Calculated properties

monoclinic In₂Al₃B₃N₈ (space group Pm) by DFT-LDA (remark: doubtful: it includes the strain energy of another functional's geometry) -> formation energy -0.98 eV per atom
rhombohedral TaHf₄C₂N₃ (space group R3̄m), +1.6% biaxial strain in the (0001) plane by DFT-LDA -> calculated band gap 0.00 eV
SrAl2ZrO6 (space group P4/mmm) by GW (G0W0@PBE) -> calculated smallest direct gap 3.847 eV
orthorhombic NiMn (space group Amm2), at 5 GPa by GGA-PBEsol -> volume 10.5 Å³ per atom; vs measured: NiMn (P4/mmm) at ambient pressure: volume = 11.89 Å³/atom (diffraction)
trigonal Sn₂Ge₃Si₃ (space group P3m1) by DFT-LDA (remark: doubtful) -> elastic constant C44 38.67 GPa, Poisson's ratio (Hill average) 0.256, Vickers hardness (empirical estimate) 6.197 GPa, longitudinal speed of sound in a polycrystal 5.115 km/s, transverse speed of sound in a polycrystal 2.930 km/s, elastic Debye temperature 338.7 K
hexagonal HfN (space group P6₃/mmc), +1% biaxial strain in the (0001) plane, other dimensions held by GGA-PBEsol -> calculated band gap 0.00 eV; vs measured: unstrained HfN (Fm-3m): band gap = 0 eV (a metal, no gap)
SiO2 (space group P6222), -1.5% biaxial strain in the (10-10) plane by Vashishta (force field) (remark: without LO-TO splitting) -> highest zone-center phonon 633 cm⁻¹; vs measured: unstrained SiO2 (P42/mnm): highest zone-centre phonon = 966.2 cm⁻¹ (Raman)
monoclinic Cs₂PdI₂F₄ (space group C2/m) by GGA-PBE -> shortest distance from I to its first shell of neighbours 2.865 Å, longest distance from I to its first shell of neighbours 2.998 Å
tetragonal InGa₃Sb₄ (space group I4̄2m), Fmm2 order by r2SCAN meta-GGA -> formation energy -0.22 eV per atom
GeSSe (space group P3m1) by PBE+D3(BJ) -> volume 20.8 Å³ per atom
TiGe2 (space group Immm) by PET-OMat-S (machine-learned potential) -> formation energy -0.28 eV per atom
tetragonal Mg₃Zn₂S₅ (space group I4/mmm) by GGA-PBEsol -> electron effective mass 0.60 electron masses